trigonal BeCO3 [P3121]
functional: r2SCAN0
theoretical band gap: 9.43 eV

trigonal RhAuSn2 [P-3m1]
functional: r²SCAN
density: 10.80 g/cm³
energy above competing phases: -21 meV/atom
cohesive energy: 4.18 eV/atom
states at Fermi level: 0.40 per eV per atom

cubic TaMnCoAl [F-43m]
functional: r²SCAN
formation energy: -0.31 eV/atom

hexagonal RbVBr3 [P63/mmc]
functional: HSE06
theoretical band gap: 4.08 eV

triclinic Li8Sb2O8(O2) [P-1], compare: mixture
functional: BEEF-vdW
formation energy in BEEF-vdW: -1.761 eV per atom
spread of the formation energy over BEEF-vdW's ensemble: 0.206 eV per atom
spread of the energy above the mixture of its competing phases: 12 meV per atom
share of the ensemble in which it lies below the mixture of its competing phases: 0.0 %

rhombohedral Sr2Rh3Pb [R-3m]
functional: r²SCAN
density: 9.05 g/cm³
cohesive energy: 4.16 eV/atom
states at Fermi level: 0.59 per eV per atom

Na2SO4-V
functional: r²SCAN
density: 2.70 g/cm³
energy above competing phases: -144 meV/atom
cohesive energy: 4.32 eV/atom
measured: density = 2.698 g/cm³ (given as specific gravity), cohesive energy = 2877.2 kJ/mol (enthalpy of atomisation at 298 K)

tetragonal Mn2Cu [I4/mmm]
functional: r²SCAN
volume: 13.4 Å³/atom

trigonal KNa2MnF6 [P-3]
functional: r2SCAN+U
remark: the magnetic order is undecided
largest atomic moment: 4.29 μB
magnetisation: 0.34 T
lead of parallel spins over the best other order: 1 meV per magnetic atom

chalcopyrite MgSiP2
functional: LAK
formation energy: -0.54 eV/atom

Ni3Sb [Pmmn], compare: mixture
functional: RPBE
volume in RPBE: 13.33 Å³ per atom
formation energy in RPBE: -0.117 eV per atom
measured: volume = 13.02 Å³/atom (diffraction), formation enthalpy = -75.3 kJ/mol (δ)

scheelite-type NaTcO4 [I41/a]
functional: r²SCAN
electronic permittivity by r2SCAN: 3.05